| Formula | Space group | Case | Functional | Remark | Theoretical band gap [eV] | lab value |
|---|---|---|---|---|---|---|
| CoO | P63/mmc | - | hybrid DFT (HSE06) | - | 3.14 | - |
| CuHgSi3As5 | P1 | - | hybrid DFT (HSE06) | - | 1.09 | - |
| LiGaTe2 | P41212 | - | r²SCAN+rVV10 | - | 1.69 | LiGaTe2 (chalcopyrite, I-42d): band gap 2.31 eV |
| KNaCaBr4 | Imma | - | DFT (r2SCAN) | - | 4.89 | - |
| Cs2RbHgF5 | Ima2 | - | DFT (r2SCAN) | - | 2.47 | - |
| TeO2 | Ama2 | - | hybrid DFT (HSE06) | - | 4.68 | TeO2 (α, P41212): optical gap 3.75 eV |
| beta-KBiS2 | - | - | HSEsol | - | 2.05 | band gap 1.55 eV (powder, diffuse reflectance) |
| LuNi4Cd | F-43m | - | DFT (PBE) | - | 0.00 | - |
| Se10I2 | C2 | - | r²SCAN+rVV10 | - | 1.02 | - |
| CsCo3S4 | Ima2 | - | DFT (r2SCAN) | - | 0.33 | - |
| CsHg4Cl5 | P4/nmm | - | hybrid DFT (HSE06) | - | 2.46 | - |
| Cs2SrCaBr6 | Fm-3m | - | DD-r²SCANH with spin-orbit coupling | - | 7.20 | - |
| TlYI4 | P-1 | - | DFT (r2SCAN) | - | 3.13 | - |
| Tl2MnI4 | Cmmm | - | r²SCAN+U+rVV10 | - | 1.99 | - |
| TlY(CN2)2 | P-3m1 | - | hybrid DFT (HSE06) | - | 3.09 | - |
| LaTa3O9 | P4/mmm | - | DFT (r2SCAN) | - | 0.22 | LaTa3O9 (perovskite): band gap 3.87 eV |
| Dy2OS2 | P21/c | - | GW (G₀W₀@r²SCAN) | 4f levels left out | 4.11 | - |
| Ag2MnO2 | R-3m | - | hybrid DFT (HSE06) | - | 0.00 | - |
| Be2(BH4)F3 | P21 | start: r²SCAN | GW (G₀W₀@r²SCAN) | - | 10.73 | - |
| CoBO3 | P63/m | - | r²SCAN+U | - | 2.05 | - |
| ZnAl2Te4 | Fd-3m | - | HSE06 with spin-orbit coupling | - | 0.94 | - |
| Mn2Ir4ZnGa | R-3m | - | DFT (r2SCAN) | - | 0.00 | - |
| CsCl-type RbCl | - | - | evGW0 | - | 8.65 | RbCl (Fm-3m): band gap 8.3 eV |
| Cs2HfF6 | Fm-3m | - | DD-r²SCANH with spin-orbit coupling | - | 13.12 | - |